{"compound": "O6 Sc1 Sr2 Ta1", "space_group": "I4/m", "method": "r²SCAN", "remark": "without LO-TO splitting", "highest zone-center phonon frequency [cm-1]": 841}
{"compound": "Be1 La2 O4", "space_group": "P21/c", "method": "r²SCAN", "remark": "without LO-TO splitting", "highest zone-center phonon frequency [cm-1]": 818}
{"compound": "BaTiO3", "space_group": "I-43m", "experiment": "BaTiO3 (P4mm): highest zone-centre phonon 515 cm⁻¹ (single crystal, Raman)", "method": "r²SCAN", "remark": "without LO-TO splitting", "highest zone-center phonon frequency [cm-1]": 747}
{"compound": "Li2 O4 S1", "space_group": "Fddd", "experiment": "Li2 O4 S1 (P21/c): highest zone-centre phonon 1194 cm⁻¹ (Raman)", "method": "GGA-PBEsol", "remark": "without LO-TO splitting", "highest zone-center phonon frequency [cm-1]": 1139}
{"compound": "Be1 Br3 Li1", "space_group": "C2/c", "method": "r²SCAN+rVV10", "remark": "without LO-TO splitting", "highest zone-center phonon frequency [cm-1]": 536}
{"compound": "Ag1 Cu2 Te4 V1", "space_group": "P-42m", "method": "r²SCAN+rVV10", "remark": "without LO-TO splitting", "highest zone-center phonon frequency [cm-1]": 285}
{"compound": "K2 P2 Pt1", "space_group": "Cmcm", "method": "r²SCAN+rVV10", "remark": "without LO-TO splitting", "highest zone-center phonon frequency [cm-1]": 504}
{"compound": "Al1 La1 O3", "space_group": "I4/mcm", "method": "r²SCAN", "remark": "without LO-TO splitting", "highest zone-center phonon frequency [cm-1]": 769}
{"compound": "Bi2O3", "space_group": "P-3m1", "method": "r²SCAN", "remark": "without LO-TO splitting", "highest zone-center phonon frequency [cm-1]": 429}
{"compound": "As2 Sr1 Th1", "space_group": "R-3m", "method": "r²SCAN", "remark": "without LO-TO splitting", "highest zone-center phonon frequency [cm-1]": 174}
{"compound": "ScNiP", "space_group": "F-43m", "method": "r²SCAN+rVV10", "remark": "without LO-TO splitting", "highest zone-center phonon frequency [cm-1]": 319}
{"compound": "As2Te2Se", "space_group": "R-3m", "method": "r²SCAN+D4", "remark": "without LO-TO splitting", "highest zone-center phonon frequency [cm-1]": 224}
{"compound": "Al2 As4 Ca3", "space_group": "C2/c", "method": "r²SCAN", "remark": "without LO-TO splitting", "highest zone-center phonon frequency [cm-1]": 368}
{"compound": "Hg1 In4 P4 S1", "space_group": "R3m", "method": "r²SCAN+rVV10", "remark": "without LO-TO splitting", "highest zone-center phonon frequency [cm-1]": 341}
{"compound": "RbOH·H2O", "space_group": "Cm", "method": "r²SCAN", "remark": "without LO-TO splitting", "highest zone-center phonon frequency [cm-1]": 3573}
{"compound": "Be1 F5 Lu1", "space_group": "P4/n", "method": "r²SCAN", "remark": "without LO-TO splitting", "highest zone-center phonon frequency [cm-1]": 816}
{"compound": "F2 Ge1", "space_group": "P212121", "method": "r²SCAN", "remark": "without LO-TO splitting", "highest zone-center phonon frequency [cm-1]": 537}
{"compound": "K2Se3", "space_group": "Cmc21", "method": "r²SCAN", "remark": "without LO-TO splitting", "highest zone-center phonon frequency [cm-1]": 251}
{"compound": "Cl3 Ge1 Tl1", "space_group": "R3c", "method": "r²SCAN", "remark": "without LO-TO splitting", "highest zone-center phonon frequency [cm-1]": 309}
{"compound": "NaMgAlF6", "space_group": "R3", "method": "r²SCAN", "remark": "without LO-TO splitting", "highest zone-center phonon frequency [cm-1]": 624}
{"compound": "Bi1 Ga1 O3", "space_group": "R3c", "method": "r²SCAN", "remark": "without LO-TO splitting", "highest zone-center phonon frequency [cm-1]": 690}
{"compound": "Li1 Na1 O4 W1", "space_group": "Imma", "method": "r²SCAN", "remark": "without LO-TO splitting", "highest zone-center phonon frequency [cm-1]": 942}
{"compound": "As3 Ir1 Si3", "space_group": "Cm", "method": "r²SCAN+rVV10", "remark": "without LO-TO splitting", "highest zone-center phonon frequency [cm-1]": 476}
{"compound": "Be1 F4 Sr1", "space_group": "Pna21", "method": "r²SCAN", "remark": "without LO-TO splitting", "highest zone-center phonon frequency [cm-1]": 947}